First-principles data

Pd9SnPb2 [P-3m1] / MACE-MPA-0 (machine-learned potential) / E<sub>f</sub> -0.37 eV per atom
Pu4SO3F4 [I-42m] / GGA-PBEsol (remark: doubtful) / DOS within ~0.4 eV of E<sub>F</sub> 1.639 states/eV per atom / spin polarisation near the Fermi level 100 %
HfNb<sub>5</sub>C<sub>4</sub> (hafnium niobium carbide) [P-1, No. 2] / OFR2 / DOS within ~0.4 eV of E<sub>F</sub> 0.442 states/eV per atom
VNi intermetallic [P4/mmm, No. 123] / LDA (remark: doubtful: it includes the strain energy of another functional's geometry) / E<sub>f</sub> -0.19 eV per atom
LaYBC<sub>2</sub> [I4mm, No. 107], (100) surface, t<sub>film</sub> = 9.4 Å / r2SCAN+SOC / calculated electronic band gap 0.00 eV
CdZnSSe [P-4m2, No. 115], Hg<sub>Zn</sub> center (next to 4 S), site fraction 1/8 / evGW0@PBEsol / calculated max. energy gap near E<sub>F</sub> 1.565 eV / calculated energy gap between occupied and unoccupied states 1.565 eV [experimental value: Cd0.5Zn0.5S0.5Se0.5 (wurtzite, P63mc): band gap 2.43 eV (film, 300 K, optical transmission)]
YPt<sub>2</sub>Cu intermetallic [I4/mmm, No. 139], (100) surface, t<sub>film</sub> = 10.2 Å / r2SCAN+SOC / E<sub>vac</sub> − E<sub>F</sub> 3.69 eV
LiScTi<sub>2</sub>O<sub>6</sub> (lithium scandium titanium oxide) [Pmc2<sub>1</sub>, No. 26], Ti<sub>Sc</sub>[0] center, 40-site supercell, all Δμ = 0 relative to the elemental phases / r²SCAN / energy of formation 2.21 eV
lapieite (CuNiSbS<sub>3</sub>) / HSE / calculated smallest direct gap 1.696 eV
Ir<sub>4</sub>CuNi<sub>3</sub> intermetallic [Fmm2, No. 42] / PET-OMat-S (machine-learned potential) / G<sub>VRH</sub> 94.69 GPa / Hill-averaged Young's modulus 252.1 GPa / highest phonon frequency at q = 0 for the cell used in the calculation 247.8 1/cm / mixing energy relative to IrNi and IrCu in the Pmmn structure 9.465 meV atom⁻¹ / Poisson's ratio (Voigt–Reuss–Hill average) 0.331 / longitudinal acoustic velocity (polycrystalline average) 4.824 km/s
TiMo3Te8 [Pmm2] / rVV10 / DOS within ~0.4 eV of E<sub>F</sub> 0.475 states/eV per atom
La<sub>6</sub>SiGe<sub>2</sub>Se<sub>3</sub> [P-1, No. 2], Sb<sub>Ge</sub> center, site fraction 1/6 / r²SCAN / a-axis length 4.413 Å / unit cell dimension b 8.820 Å / c lattice constant 9.864 Å / average distance from the dopant site to its 6 nearest neighbors 3.174 Å / relative change in volume per atom 0.790 %
HfGa2-type TiAl<sub>2</sub>, (001) surface, t<sub>film</sub> = 6.0 Å / LDA / DOS within ~0.2 eV of E<sub>F</sub> 0.435 states/eV per atom
TaRhCu<sub>3</sub>Ni intermetallic [R3m, No. 160] / r²SCAN / E<sub>f</sub> -0.17 eV per atom
Zr<sub>2</sub>TiSe<sub>3</sub>Te<sub>3</sub> [Cm, No. 8] / r2SCAN+rVV10 / ρ<sub>calc</sub> 5.725 g/cm³ / ⟨d<sub>NN</sub>⟩ 2.696 Å / a-axis length 14.63 Å / unit cell dimension b 3.811 Å / c lattice constant 9.240 Å / conventional-cell β 106.9 degrees
MgCd<sub>3</sub>STe<sub>3</sub> [P3m1, No. 156], (11-20) surface, t<sub>film</sub> = 8.9 Å / HSE / valence band maximum below the vacuum level 5.96 eV